Compound, Symmetry, Case, Theory, Remark, Result, observed
ordered Mg0.75Zn0.25Se, "P-43m, #215", -, HSE06, -, calculated energy gap 3.21 eV, -
GeBi2Te4, "R-3m, #166", "uniaxially strained by -1.5% along [0001], zero transverse strain", r2SCAN+rVV10, -, calculated energy gap 0.70 eV, unstrained GeBi2Te4 (R-3m): band gap 0.18 eV
3R-MoS2, R3m, -, DD-RSH-CAM, -, calculated minimum vertical band gap 2.188 eV, -
CsI2, C2/m, "+2% biaxial strain in the (100) plane, other dimensions held", PET-OMAD-S (machine-learned potential), -, elastic strain energy 2.307 meV per atom; mean in-plane stress σ_∥ (positive = tensile) 0.329 GPa, -
Nb2RhSi2, "P4/mbm, #127", -, PBEsol, -, frequency of the lowest Γ-point optical mode (negative values denote imaginary frequencies) 128.1 cm⁻¹; phonon resistivity ρ_ph perpendicular to c at T = 300 K 68.78 micro-ohm cm; phonon contribution to the c-axis resistivity at 300 K 70.22 micro-ohm cm; e-ph coupling constant 0.449; electronic mean free path at T = 300 K 2.914 nm, -
Na2LaInTe4, "P2/m, #10", -, MVS, -, electron effective mass m* 0.38 m0, -
Ir5Al4Ge, P4/mmm, "+2% uniaxial strain along [110], other dimensions held", PBEsol, "doubtful: the k-mesh, or the interpolation on it, may be too coarse", elastic strain energy 5.568 meV per atom, -
BaCo2B2, "I4/mmm, #139", -, MS2, -, D(E) averaged from about 0.2 eV below to about 0.2 eV above E_F 0.333 states/eV per atom, -
BaSrZnMoO6, "F-43m, #216", -, TM, -, atomic volume 13.0 A^3/atom, -
Bi2GeS, I-42d, on the lattice of Tl2GeS, PBEsol, without LO-TO splitting, highest phonon wavenumber at q = 0 (without LO–TO splitting) 203 cm⁻¹, -
BeZnSe2, "P3m1, #156", "ε_[0001] = -1.5%, uniaxial", r2SCAN, -, calculated energy gap 2.98 eV, -
delafossite AgGaO2, "R-3m, #166", "ε_[11-20] = +1%, uniaxial", HSE06, -, length of lattice vector a 2.997 Å; lattice constant c 18.54 Å; volumetric mass density 7.191 g/cm3; average nearest-neighbor distance 2.016 Å; shortest Ag nearest-neighbour distance 2.096 Å; d_max from Ag to its first coordination shell 2.096 Å, "unstrained AgGaO2 (3-layer polytype, R-3m): a = 2.989, c = 18.523 Å (powder XRD)"
CuAgZnSiSTe3, "P1, #1", "+1.6% (001) biaxial strain, out-of-plane dimension fixed", r2SCAN, -, elastic strain energy 4.736 meV per atom; mean in-plane stress σ_∥ (positive = tensile) 1.775 GPa, -
rhombohedral Bi2Se3, "R-3m, #166", "ε_[0001] = -3%, uniaxial", HSE06+D3(BJ), -, atomic volume 26.9 A^3/atom, unstrained Bi2Se3 (R-3m): volume 28.38 Å³/atom (diffraction)
Zr3AgZn2, "P4/mmm, #123", -, r2SCAN, doubtful: it relaxed to a cell whose proportions differ from the given one's by over 8%, atomic volume 18.9 A^3/atom, -
MgZr3, "Pm-3m, #221", -, PBEsol, -, atomic volume 21.5 A^3/atom, -